Simulation summary

1. rhombohedral calcium hafnium oxide (CaHfO$_{3}$) in R$\bar{3}$, No. 148: r2SCAN+D3(BJ) (remark: without LO-TO splitting) highest-frequency Γ mode without LO–TO splitting 671 1/cm
2. trigonal TiNb$_{5}$Al$_{2}$C$_{4}$ in P3m1, No. 156: PET-OMAD-S (machine-learned potential) (remark: without LO-TO splitting) highest-frequency Γ mode without LO–TO splitting 622 1/cm
3. HfPt2Au in P4/mmm, on the lattice of HfPt2Ni: MACE-MPA-0 (machine-learned potential) (remark: without LO-TO splitting) highest-frequency Γ mode without LO–TO splitting 209 1/cm
4. cubic LiZrIrGe in F$\bar{4}$3m, No. 216: PET-OMat-S (machine-learned potential) (remark: without LO-TO splitting) highest-frequency Γ mode without LO–TO splitting 382 1/cm
5. monoclinic silver metaborate (AgBO$_{2}$) in Cc, No. 9: MACE-MPA-0 (machine-learned potential) (remark: doubtful: it relaxed to a cell whose proportions differ from the given one's by over 8%; without LO-TO splitting) highest-frequency Γ mode without LO–TO splitting 1338 1/cm
6. CaNiRuSi2 in I-4m2: DFT (r2SCAN) (remark: without LO-TO splitting) highest-frequency Γ mode without LO–TO splitting 408 1/cm
7. tetragonal In$_{2}$ZnGeN$_{4}$ in I$\bar{4}$, No. 82: DFT (r2SCAN) (remark: without LO-TO splitting) highest-frequency Γ mode without LO–TO splitting 694 1/cm
8. antimonselite (diantimony triselenide), uniaxial strain ∥ [001]: +2%: MACE-MPA-0+D3(BJ) (machine-learned potential) (remark: without LO-TO splitting) highest-frequency Γ mode without LO–TO splitting 204 1/cm [experiment: Sb2Se3 (Pnma): highest zone-centre phonon 213 cm⁻¹ (at 300 K, by Raman spectroscopy, on a single crystal)]
9. tetragonal Ga$_{2}$Al$_{3}$N$_{5}$ in I4/mmm, No. 139, at 4 gigapascals: DFT (r2SCAN) (remark: without LO-TO splitting) highest-frequency Γ mode without LO–TO splitting 814 1/cm
10. CoNi5 in Cmmm: PET-OMat-S (machine-learned potential) (remark: without LO-TO splitting) highest-frequency Γ mode without LO–TO splitting 283 1/cm
11. tetragonal MoSn$_{2}$ in I4/mcm, No. 140: PET-OMAD-S (machine-learned potential) (remark: without LO-TO splitting) highest-frequency Γ mode without LO–TO splitting 244 1/cm
12. tetragonal NbRh in P4/mmm, No. 123, -0.8% (100) biaxial strain: DFT-PBEsol (remark: without LO-TO splitting) highest-frequency Γ mode without LO–TO splitting 226 1/cm
13. BaSrNb2O6 in Fm-3m, at 7.5 GPa: DFT-PBEsol (remark: without LO-TO splitting) highest-frequency Γ mode without LO–TO splitting 792 1/cm
14. trigonal BeHg$_{2}$ZnS$_{4}$ in P3m1, No. 156: PET-OMAD-S (machine-learned potential) (remark: without LO-TO splitting) highest-frequency Γ mode without LO–TO splitting 582 1/cm
15. hexagonal indium mononitride, [1$\bar{1}$00]–[0001] shear strain: +3%: DFT (LDA) (remark: without LO-TO splitting) highest-frequency Γ mode without LO–TO splitting 579 1/cm [experiment: InN (F-43m): highest zone-centre phonon 457 cm⁻¹ (film, Raman scattering)]
16. Ga2MgSeSTe2 in P1: DFT-PBEsol (remark: without LO-TO splitting) highest-frequency Γ mode without LO–TO splitting 324 1/cm